Computed values

[r2SCAN] K2HgSiS3Se (space group Cm, monoclinic): theoretical minimum direct band gap = 1.768 eV
[HSE06+D3(BJ)] Re3SnS6Se2 (space group P3m1, trigonal): E_f = -0.27 eV per atom
[PBEsol] MnRuPtAl (space group F-43m, cubic) (remark: without LO-TO splitting): highest-frequency Γ mode without LO–TO splitting = 307 cm-1
[PBEsol] Cs2SeF2BrCl3 (space group Fmm2, orthorhombic): electron effective mass = 0.77 mₑ
[optB88-vdW] In4LiI5 (space group R-3m) (remark: doubtful: it includes the strain energy of another functional's geometry): E_f = -0.90 eV per atom
[PBEsol] CuAl2AsTe2 (space group I-4m2, tetragonal) (remark: without LO-TO splitting): highest-frequency Γ mode without LO–TO splitting = 364 cm-1
[r2SCAN] Mg2CdHgZn2Te6 (space group P2), +1.2% biaxial strain in the (001) plane (remark: without LO-TO splitting): highest-frequency Γ mode without LO–TO splitting = 258 cm-1
[TM] CuVN2 (space group R-3m): volume per atom = 9.1 Å³ per atom
[BEEF-vdW] K3RbTl4S4 (space group P3m1): electron effective mass = 0.37 mₑ
[HSE12s] NbIr2 (space group I4_1/amd, tetragonal): volume per atom = 15.6 Å³ per atom
[HSE06] RbLiGa2S4 (space group I-4), +2% biaxial strain in the (100) plane: theoretical bandgap energy = 3.43 eV
[HSE06] W2IrCo (space group I4/mmm, tetragonal): volume per atom = 13.8 Å³ per atom
[LDA] Ca4PCl5 (space group C2/m): volume per atom = 25.2 Å³ per atom
[r2SCAN] TaAu5 (space group C2/m, monoclinic), (001) in-plane biaxial strain of +1.5%: unit cell dimension a = 12.50 Å, cell parameter along the b axis = 2.918 Å, length of lattice vector c = 6.047 Å, theoretical density = 18.17 g/cm³, nearest-neighbor distance averaged over all atoms = 2.852 Å, distance from tantalum to the closest atom in its first coordination shell = 2.841 Å
[SevenNet-l3i5 (machine-learned potential)] MnAl (space group Pm-3m, cubic), (111) in-plane biaxial strain of +2%, no out-of-plane cell relaxation: softest optical mode frequency at q = 0 (negative if unstable) = 279.4 cm-1
[revM11] KNaTl2I4 (space group P2/m, monoclinic): theoretical bandgap energy = 7.68 eV
[optPBE-vdW] Cu2ZnIn2Se5 (space group Cm): volume per atom = 25.5 Å³ per atom
[HSE06] hexagonal ZnTiO3, under uniaxial strain of +2.25% in the [0001] direction, other dimensions fixed: theoretical minimum direct band gap = 4.768 eV; vs experiment: unstrained ZnTiO3 (R-3): band gap 3.1 eV
[r2SCAN] MnCo2Sn4 (space group R-3m, rhombohedral): theoretical density = 9.142 g/cm³, nearest-neighbor distance averaged over all atoms = 2.621 Å, unit cell dimension a = 4.409 Å, length of lattice vector c = 20.97 Å, average distance from the Sn site to its first coordination shell = 2.849 Å
[PBEsol] MnFe2Al3 (space group P4/mmm): bulk modulus K = 176 GPa
[r²SCAN+rVV10] α-Ti, uniaxial strain ∥ [11-20]: +1%: volume per atom = 17.2 Å³ per atom; vs experiment: unstrained Ti (P63/mmc): volume 17.66 Å³/atom (diffraction)
[N12] Na2Mg2AsSb (space group P4mm, tetragonal): electron effective mass = 0.13 mₑ
[AM05] hexagonal MnCoGe, (10-10) in-plane biaxial strain of +2.4%, no out-of-plane cell relaxation: N(E) within ~0.2 eV of E_F = 0.902 states/eV per atom, near-E_F spin polarization = -28.07 %, maximum site-projected spin moment = 3.126 μ_B; vs experiment: MnCoGe (hexagonal Ni2In-type, P63/mmc): ordered moment 2.4 μB (for Mn, NMR)
[r2SCAN] Sn3NbGa2N2 (space group P3m1, trigonal): volume per atom = 19.4 Å³ per atom